Simulation summary

Calculations on Hg substituting for Ga in Zr2Pt2GaBi in I-42d (1 in 4) with HSE yield a computed maximum gap around the Fermi energy of 1.011 eV and a computed energy gap between occupied and unoccupied states of 0.000 eV. Experimentally, undoped B3Si (Imma) has a band gap of 2.0 eV (diffuse reflectance). Calculations on the point defect Cl_B (site 2 of 4) in B3Si in Imma (1-in-48 replacement) with HSE (remark: doubtful) yield a computed maximum gap around the Fermi energy of 0.749 eV. Calculations on Se substituting for Br (site 1 of 2) in Na2CaGeBr6 in R3 (1 in 18) with r²SCAN yield a computed maximum gap around the Fermi energy of 2.839 eV and a computed energy gap between occupied and unoccupied states of 0.590 eV. With HSE12, we obtain for CuAgSr2As2 in P-6m2 a computed maximum gap around the Fermi energy of 0.897 eV and a computed energy gap between occupied and unoccupied states of 0.897 eV. With HSE, we obtain for AlGa2In4P7 in R3m a computed maximum gap around the Fermi energy of 1.578 eV and a computed energy gap between occupied and unoccupied states of 1.578 eV. As measured, undoped SnCaO3 (R-3) has a band gap of 4.4 eV (powder, optical absorption). With r²SCAN0, we obtain for the point defect Gd_Ca in ilmenite-type SnCaO3 (12.5% Gd doping) a computed maximum gap around the Fermi energy of 5.092 eV and a computed energy gap between occupied and unoccupied states of 0.000 eV. With TM, we obtain for CdZn23S4Se20 in R3 a computed maximum gap around the Fermi energy of 1.536 eV and a computed energy gap between occupied and unoccupied states of 1.536 eV. When undoped ZnCu2SiS4 (orthorhombic, wurtzite-derived, Pmn21) is measured, the band gap is 3.04 eV. Calculations on the point defect Pt_Zn in wurtz-stannite ZnCu2SiS4 (1-in-4 replacement) with r²SCAN+rVV10 yield a computed maximum gap around the Fermi energy of 1.430 eV and a computed energy gap between occupied and unoccupied states of 0.000 eV. With r²SCAN+rVV10, we obtain for the point defect Bi_Nb (6-fold site) in NbSeO5 in P1 (1-in-4 replacement) a computed maximum gap around the Fermi energy of 1.758 eV and a computed energy gap between occupied and unoccupied states of 1.758 eV. With HSE, we obtain for Cd6S5Se in R3 a computed maximum gap around the Fermi energy of 2.043 eV and a computed energy gap between occupied and unoccupied states of 2.043 eV. Calculations on the point defect Te_S (2-fold site) in FeRbS2 in C2/m (1-in-20 replacement) with HSE yield a computed maximum gap around the Fermi energy of 2.252 eV, a computed energy gap between occupied and unoccupied states of 2.252 eV, a total spin moment ms of the cell of 0.000 μ_B and a largest on-site spin moment of 3.461 μ_B. Calculations on the point defect Ga_In in AlIn2BSb4 in Pmm2 (1-in-8 replacement) with HISS+SOC yield a computed maximum gap around the Fermi energy of 0.473 eV and a computed energy gap between occupied and unoccupied states of 0.473 eV. Calculations on the neutral point defect V_H in ZnCaPH in P6_3mc (supercell size: 32 atoms) with GGA-PBEsol yield a computed maximum gap around the Fermi energy of 0.399 eV and a computed energy gap between occupied and unoccupied states of 0.000 eV. Calculations on a neutral O vacancy in Ba3NiN2O in P4/mmm (28-atom cell) with HSE (remark: doubtful: the moment doesn't fit the electron count, so bands are partly filled on this k-mesh) yield a computed maximum gap around the Fermi energy of 0.520 eV, a computed energy gap between occupied and unoccupied states of 0.000 eV, a total spin moment ms of the cell of 7.5 μ_B and a largest on-site spin moment of 1.253 μ_B. Experimentally, undoped Mg2PN3 (Cmc21) has a band gap of 5.0 eV (powder, diffuse reflectance). With HSE, we obtain for B substituting for P in Mg2PN3 in Cmc21 (1 in 6) a computed maximum gap around the Fermi energy of 3.504 eV, a computed energy gap between occupied and unoccupied states of 0.386 eV, a total spin moment ms of the cell of 1.999 μ_B and a largest on-site spin moment of 0.523 μ_B. Calculations on Pt2S3Se in Pm with revM11 yield a computed maximum gap around the Fermi energy of 4.921 eV and a computed energy gap between occupied and unoccupied states of 4.921 eV. Measurements on Sn2K2S5 (C2/c) find a band gap of 2.36 eV (monoclinic). With HSE03, we obtain for Sn2K2S5 in C2/c a computed maximum gap around the Fermi energy of 2.198 eV and a computed energy gap between occupied and unoccupied states of 2.198 eV. With HSE, we obtain for the neutral point defect Vac_O (site 1 of 4) in V3MgO4F4 in Pm (supercell size: 24 atoms) a computed maximum gap around the Fermi energy of 0.860 eV, a computed energy gap between occupied and unoccupied states of 0.860 eV, a total spin moment ms of the cell of 12 μ_B and a largest on-site spin moment of 2.102 μ_B. Measurements on undoped Cu2CdSiS4 (Pmn21) find a band gap of 2.52 eV (powder, UV/Vis/NIR diffuse reflectance). With HSE, we obtain for O substituting for S (site 1 of 3) in Cu2CdSiS4 in Pmn21 (1 in 16) a computed maximum gap around the Fermi energy of 2.300 eV and a computed energy gap between occupied and unoccupied states of 2.300 eV. With HSE06+D3(BJ), we obtain for the point defect S_Se (site 2 of 5) in GaIn7Te3Se5 in P3m1 (1-in-15 replacement) a computed maximum gap around the Fermi energy of 0.699 eV and a computed energy gap between occupied and unoccupied states of 0.699 eV. Calculations on LuCaNaH6 in P-6 with r²SCAN50 yield a computed maximum gap around the Fermi energy of 6.916 eV and a computed energy gap between occupied and unoccupied states of 6.916 eV. Calculations on CaCrP2O7 in P-1 with HSE (remark: not the ground state) yield a computed maximum gap around the Fermi energy of 4.183 eV, a computed energy gap between occupied and unoccupied states of 4.183 eV and a largest on-site spin moment of 3.318 μ_B. With DFT-LDA, we obtain for P substituting for C in TiSiC2 in P-4m2 (6.25% P) a computed maximum gap around the Fermi energy of 0.205 eV and a computed energy gap between occupied and unoccupied states of 0.000 eV. In the lab, undoped Ag2GeS3 (Cmc21) shows a band gap of 1.98 eV (optical absorption edge). With GGA-PBEsol, we obtain for the point defect Re_Ge in Ag2GeS3 in Cmc2_1 (25% Re doping) (remark: doubtful) a computed maximum gap around the Fermi energy of 0.208 eV. Calculations on the point defect Pb_Ag in Bi2AgO3F in P2_1/m (1-in-4 replacement) with r²SCAN yield a computed maximum gap around the Fermi energy of 1.800 eV and a computed energy gap between occupied and unoccupied states of 0.000 eV. With HSE, we obtain for Mg3Rb2GeP4 in C222 a computed maximum gap around the Fermi energy of 1.665 eV and a computed energy gap between occupied and unoccupied states of 1.665 eV. Calculations on a neutral Se vacancy (site 1 of 3) in Cs2GeSe3 in C2/m (36-atom cell) with DD-r²SCANH yield a computed maximum gap around the Fermi energy of 3.264 eV and a computed energy gap between occupied and unoccupied states of 3.264 eV. With DFT-LDA, we obtain for the point defect Al_Ge in TiZr2GeO8 in I-4 (1-in-4 replacement) (remark: doubtful: the moment doesn't fit the electron count, so bands are partly filled on this k-mesh) a computed maximum gap around the Fermi energy of 3.050 eV and a computed energy gap between occupied and unoccupied states of 0.000 eV. Calculations on the point defect Pb_Ru in TlRuF6 in R-3 (1-in-4 replacement) with r²SCAN yield a computed maximum gap around the Fermi energy of 0.870 eV and a computed energy gap between occupied and unoccupied states of 0.000 eV. With r²SCAN, we obtain for the neutral point defect V_Sn (site 2 of 2) in Sn3Al2Zn3N8 in P-4 (supercell size: 32 atoms) (remark: doubtful: the moment doesn't fit the electron count, so bands are partly filled on this k-mesh) a computed maximum gap around the Fermi energy of 1.065 eV. Calculations on Ga8As5SeSb2 in C2 (well-separated dopants) with r²SCAN yield a computed maximum gap around the Fermi energy of 0.318 eV and a computed energy gap between occupied and unoccupied states of 0.000 eV. With GGA-PBEsol, we obtain for the point defect S_I (next to 2 Ca and 1 Sr) in a sheet of CaSr2I6 (1-in-18 replacement) a computed maximum gap around the Fermi energy of 2.727 eV and a computed energy gap between occupied and unoccupied states of 0.802 eV.